LaNiNb2O7Cl (space group P4/mmm, #123) was studied in r2SCAN meta-GGA, where its atomic volume equals 14.7 Å^3/atom.
Lu2ScAlO6 (space group C2/m, #12) was studied in WC, where its atomic volume equals 11.0 Å^3/atom.
HfCu4Cd (space group F-43m, #216) was studied in r2SCAN meta-GGA, where its atomic volume equals 14.1 Å^3/atom.
Ti5Mo3C2N2 (space group C2) was studied in r2SCAN meta-GGA, where its atomic volume equals 12.7 Å^3/atom.
Sn2Si5C (space group P3m1) was studied in GFN1-xTB (tight binding), where its atomic volume equals 21.2 Å^3/atom.
Within GGA-PBEsol, Ta5C3P2 (space group R-3m) is found to have an atomic volume of 12.7 Å^3/atom.
Experiment gives unstrained AgAlS2 (I-42d) a volume of 20.80 Å³/atom (diffraction). Within PET-OMat-S+D3(BJ) (machine-learned potential), chalcopyrite silver thioaluminate (space group I-42d, #122) (biaxially strained by -2% in the (100) plane) is found to have an atomic volume of 20.5 Å^3/atom.
Within r2SCAN meta-GGA, Mg2LaNbO6 (space group C2/m, #12) is found to have an atomic volume of 13.4 Å^3/atom.
Within GGA-PBEsol, MgFePd6 (space group Fmm2) is found to have an atomic volume of 14.5 Å^3/atom.
Experimentally, unstrained RuGa (Pm-3m) has a volume of 13.64 Å³/atom (diffraction). CsCl-type RuGa (biaxially strained by +1.5% in the (001) plane) was studied in TM, where its atomic volume equals 13.7 Å^3/atom.
Within MACE-MPA-0 (machine-learned potential), LaAu2Hg2 (space group I4/mmm) is found to have an atomic volume of 24.9 Å^3/atom.
In experiments on C18H12F4 (P-1), the volume is 10.41 Å³/atom (183 K, diffraction). C18H12F4 (space group P-1, #2) was studied in r²SCAN+D3(BJ), where its atomic volume equals 9.9 Å^3/atom.
When Cs2UO2Cl4 (C2/m) is measured, the volume is 29.24 Å³/atom (diffraction). caesium uranyl chloride (space group C2/m, #12) was studied in LDA+U, where its atomic volume equals 26.4 Å^3/atom.
Within r2SCAN meta-GGA, LaNiAl (space group P-6m2, #187) is found to have an atomic volume of 22.0 Å^3/atom.
PbCd3S4 (space group Pm, #6) (biaxially strained by +0.75% in the (001) plane) was studied in PET-OMat-S+D3(BJ) (machine-learned potential), where its atomic volume equals 26.7 Å^3/atom.
Mn6FeInO2 (space group Fm-3m) was studied in r2SCAN meta-GGA, where its atomic volume equals 13.8 Å^3/atom.